PBEsol+SOC run on orthorhombic ZnNiRuY2 [Imm2] finished: near-Fermi-level density of states (DOS, window half-width ≈ 0.2 eV) = 0.665 states/eV per atom
DFT (LDA) run on trigonal HfTiSSe3 [P3m1], at a pressure of 0.5 GPa finished: calculated band gap = 0.00 eV
DFT (r2SCAN) run on rhombohedral ZnHg2BeTe4 [R3m] finished: orientationally averaged effective hole mass (harmonic average) = 0.125 m0
PBEsol+DMFT run on cubic Al2CuCo [Fm-3m] finished: maximum long-time d-shell magnetic moment in the paramagnetic phase = 0.223 μB, maximum instantaneous local moment of a d shell = 1.312 μB, quasiparticle mass enhancement 1/Z = 1.346
GW (G0W0 from r2SCAN) run on monoclinic Li3BrICl [Cc], -1.5% isotropic strain within the (100) plane finished: calculated band gap = 6.99 eV
DFT (r2SCAN) run on tetragonal CoNbTi4 [P4/mmm], +6.75% shear deformation between [001] and [100] finished: near-Fermi-level density of states (DOS, window half-width ≈ 0.2 eV) = 1.028 states/eV per atom, spin polarisation in the vicinity of the Fermi level = 2.53 %, energy difference ΔE with respect to the unstrained lattice = 12.70 meV/atom, shear stress τ = 3.693 GPa
HSE06+D3(BJ) run on 1T-titanium(IV) telluride, +4.5% shear deformation between [1-100] and [0001] finished: calculated band gap = 0.00 eV; vs experimental value: unstrained TiTe2 (P-3m1): band gap = 0 eV (metallic, no gap)
DFT (PBEsol) run on triclinic AgCu3Ge2S4Te2 [P1] finished: volume = 21.3 Å³/atom
PBEsol+D3(BJ) run on trigonal ordered CdS0.25Te0.75 [P3m1] finished: enthalpy of formation = -0.34 eV/atom
DFT (PBEsol) run on rhombohedral AuAg3O2 [R-3m] finished: enthalpy of formation = -0.03 eV/atom
hybrid DFT (HSE06) run on monoclinic Sn2Be2PAs3 [C2], +3% isotropic strain within the (001) plane finished: volume = 22.4 Å³/atom
B1WC run on rhombohedral ZnCdMg2S4 [R3m] finished: calculated band gap = 2.94 eV
HSE06+D3(BJ) run on monoclinic PoSe2 [C2/m] finished: calculated band gap = 0.89 eV
PET-OMat-S (machine-learned potential) run on tetragonal SnCuY [P4/nmm] finished: volume = 22.2 Å³/atom
DFT (PBEsol) run on tetragonal AuCs5O2S [P4/mmm] finished: lowest q = 0 optical phonon frequency ν_opt (minus sign if imaginary) = 16.87 cm⁻¹, average high-frequency dielectric constant = 3.639, isotropically averaged refractive index n(λ → ∞) = 1.908
PET-MAD-S 1.6 (machine-learned potential) run on rhombohedral Zn3Pd2 [R-3m] (remark: without LO-TO splitting) finished: highest phonon wavenumber at q = 0 (without LO–TO splitting) = 202 cm⁻¹
DFT (PBEsol) run on rhombohedral SrBaSe2O6 [R-3] finished: volume = 17.6 Å³/atom
TASK run on Cs5AuI4 [I4/mmm] finished: orientationally averaged effective hole mass (harmonic average) = 2.104 m0
DFT (PBEsol) run on ZrS2 [C2/m] (remark: without LO-TO splitting) finished: highest phonon wavenumber at q = 0 (without LO–TO splitting) = 394 cm⁻¹; vs experimental value: ZrS2 (P-3m1): highest zone-centre phonon = 335 cm⁻¹ (Raman at room temperature)
DFT (r2SCAN) run on tetragonal InRh4NbMg2 [P4/mmm] finished: enthalpy of formation = -0.63 eV/atom
PET-MAD-S 1.6 (machine-learned potential) run on orthorhombic GaNbO4 (gallium orthoniobate) [Pnc2] (remark: without LO-TO splitting) finished: highest phonon wavenumber at q = 0 (without LO–TO splitting) = 839 cm⁻¹
optPBE-vdW run on hexagonal InKO2 [P63/mmc] finished: volume = 15.1 Å³/atom
DFT (LDA) run on rhombohedral HgSr2I4 [R-3m] (remark: without LO-TO splitting) finished: highest phonon wavenumber at q = 0 (without LO–TO splitting) = 163 cm⁻¹
DFT (PBEsol) run on tetragonal Li2KCsSe2 [P4mm] finished: isotropically averaged refractive index n(λ → ∞) = 2.077, birefringence n∥ − n⊥ relative to the optic axis = -0.053
DFT (r2SCAN) run on ilmenite-type VCuO3 [R-3] finished: enthalpy of formation = -1.92 eV/atom
DFT (PBEsol) run on Au3AsTe4 [I-42m], on the lattice of Cu3AsTe4 finished: lowest q = 0 optical phonon frequency ν_opt (minus sign if imaginary) = -36.16 cm⁻¹
DFT (PBEsol) run on Y2La2O [P4/mmm] finished: volume = 24.6 Å³/atom
DFT (r2SCAN) run on rhombohedral Zn2CdMgTe4 [R3m] (remark: doubtful) finished: phonon thermal conductivity along the c-axis at 300 K = 4.000 W/mK
DFT (LDA) run on hexagonal Co3AlGe2 [P6/mmm] finished: magnetic moment per atom = 0.00 μB/atom
hybrid DFT (HSE06) run on cubic SnIrSc [F-43m] finished: near-Fermi-level density of states (DOS, window half-width ≈ 0.2 eV) = 0.860 states/eV per atom, mean Fermi velocity ⟨vF⟩ = 4.495 10⁵ m/s, Voigt–Reuss–Hill shear modulus = 37.27 GPa, polycrystalline Young's modulus (Hill) = 102.0 GPa, elastic modulus C11 = 193.1 GPa, elastic modulus C12 = 96.59 GPa
GFN1-xTB (tight binding) run on zinc blende beryllium selenide [F-43m], +0.8% isotropic strain within the (110) plane finished: energy difference ΔE with respect to the unstrained lattice = 1.441 meV/atom, average in-plane stress (tensile positive) = 1.677 GPa
DFT (r2SCAN) run on rhombohedral Al4ZnAs4S [R3m], under biaxial strain of +2.4% in the (0001) plane, other dimensions fixed (remark: without LO-TO splitting) finished: highest phonon wavenumber at q = 0 (without LO–TO splitting) = 438 cm⁻¹